First-principles data

Ti<sub>4</sub>Co<sub>7</sub>Ge<sub>6</sub> (Im-3m), at 4.5 gigapascals by r2SCAN -> average volume per atom 12.6 A^3/atom
cubic perovskite LaScO3 (Pm-3m) by GW (G0W0 from PBE) -> theoretical electronic band gap 3.85 eV; vs measured: LaScO3 (Pnma): band gap 6.0 eV (onset of optical conductivity)
Sn<sub>3</sub>Si<sub>2</sub>GeS<sub>12</sub> (P1) by HSE06@PBE -> theoretical electronic band gap 2.57 eV
strontium stannate (SrSnO<sub>3</sub>) (I4/mcm), constrained to the SrTiO<sub>3</sub> lattice by PBE (remark: without LO-TO splitting) -> highest Γ-point phonon frequency 873 cm⁻¹
FeAl (Pm-3m), +2% biaxial strain in the (001) plane by MEAM (force field) -> average volume per atom 12.6 A^3/atom; vs measured: unstrained FeAl (Pm-3m): volume 12.32 Å³/atom (diffraction)
PbHgS2 (R3m) by PBE+D3(BJ) -> reciprocal of the direction-averaged inverse hole effective mass 0.476 m0
CuGaSSe (Cc) by PET-OMat-S (machine-learned potential) -> G<sub>VRH</sub> 31.15 GPa, isotropic Young's modulus in the Voigt–Reuss–Hill (VRH) scheme 80.88 GPa
ReMo3S8 (P-6m2) by GFN1-xTB (tight binding) (remark: doubtful: it relaxed to a cell whose proportions differ from the given one's by over 8%) -> C<sub>33</sub> 78.91 GPa, C<sub>44</sub> 5.11 GPa, VRH Poisson's ratio 0.343
rock-salt lanthanum antimonide (Fm-3m), +1% equibiaxial strain in (001) by PBE -> mass density 6.066 g/cm3, nearest-neighbor distance averaged over all atoms 3.265 Å, shortest center-to-vertex distance in the Sb coordination polyhedron 3.265 Å, longest Sb bond length in the first coordination shell 3.306 Å, strain along the (001) plane normal -0.242 %
Ag<sub>8</sub>SnSe<sub>6</sub> (Pmn2<sub>1</sub>), +1.5% equibiaxial strain in (001) by r2SCAN -> strain energy E<sub>s</sub> 1.417 meV per atom, average in-plane normal stress (+ tensile, − compressive) 0.670 GPa
GaB3N2P2 (Cm) by PBE+D3(BJ) -> unit cell dimension a 12.03 Å, b 2.887 Å, lattice parameter c 10.12 Å, mass density 3.638 g/cm3, nearest-neighbor distance averaged over all atoms 1.674 Å, lattice parameter β (conventional cell) 93.21 °
IrCoNiSi<sub>6</sub> (P3m1) by PBE -> DOS near E<sub>F</sub> (about ±0.2 eV) 0.230 states/eV per atom
Ba<sub>3</sub>ZrPb<sub>2</sub>O<sub>9</sub> (P-3m1) by PBE (remark: doubtful: it includes the strain energy of another functional's geometry) -> ΔH<sub>f</sub> -2.21 eV atom⁻¹
SnSeTe, ultrathin sheet by LDA -> DOS near E<sub>F</sub> (about ±0.2 eV) 0.624 states/eV per atom
double perovskite Ba<sub>2</sub>LuNbO<sub>6</sub> by PET-OMat-S (machine-learned potential) -> G<sub>VRH</sub> 85.85 GPa, isotropic Young's modulus in the Voigt–Reuss–Hill (VRH) scheme 213.7 GPa, C<sub>11</sub> 273.0 GPa, C<sub>12</sub> 72.34 GPa, C<sub>44</sub> 77.36 GPa, VRH Poisson's ratio 0.244
brookite titanium dioxide (Pbca), -0.8% equibiaxial strain in (010) by PBE -> unit cell dimension a 5.124 Å, b 9.325 Å, lattice parameter c 5.452 Å, mass density 4.072 g/cm3, nearest-neighbor distance averaged over all atoms 1.881 Å, shortest center-to-vertex distance in the O coordination polyhedron 1.860 Å; vs measured: TiO2 (oP24, Pbca): a = 9.19 Å (on the paper's own axes); unstrained TiO2 (brookite, Pbca): density 4170 kg/m³, or 4.17 g/cm³
Sc<sub>2</sub>Sn<sub>2</sub>O<sub>7</sub> (Fd-3m), at 3 gigapascals by rigid-ion Morse (force field) -> average volume per atom 12.0 A^3/atom
ordered NaAuTe<sub>0.5</sub>Se<sub>0.5</sub> (P4mm), at 1.5 gigapascals by PBEsol0 (remark: doubtful: the k-mesh, or the interpolation on it, may be too coarse) -> theoretical electronic band gap 0.68 eV
Ta<sub>6</sub>CN<sub>5</sub> (P2/m), at 1.5 gigapascals by PBEsol -> average volume per atom 10.5 A^3/atom
Ir4Ni2Ge3 (Amm2) by PBE -> ΔH<sub>f</sub> -0.09 eV atom⁻¹
SrC2N2S2 (C2/c) by PBEsol -> unit cell dimension a 9.924 Å, b 6.518 Å, lattice parameter c 8.010 Å, mass density 2.612 g/cm3, nearest-neighbor distance averaged over all atoms 1.520 Å, lattice parameter β (conventional cell) 90.77 °; vs measured: a = 9.855, b = 6.629, c = 8.196 Å (diffraction, on the paper's own axes)
HfZr3O8 (P2) by PBE -> G<sub>VRH</sub> 69.21 GPa, isotropic Young's modulus in the Voigt–Reuss–Hill (VRH) scheme 182.3 GPa, VRH Poisson's ratio 0.317, longitudinal wave speed c<sub>L</sub> in a polycrystal 6.377 km/s, polycrystalline transverse sound velocity 3.303 km/s
CoPd (Pm-3m) by PBE -> magnetic moment 1.13 μ_B/atom; vs measured: CoPd (alloy, Fm-3m): saturation moment per atom 1.165 μB (magnetic induction)
Na<sub>2</sub>SnBr<sub>3</sub>I<sub>3</sub> (Fmm2) by PBE -> average volume per atom 46.2 A^3/atom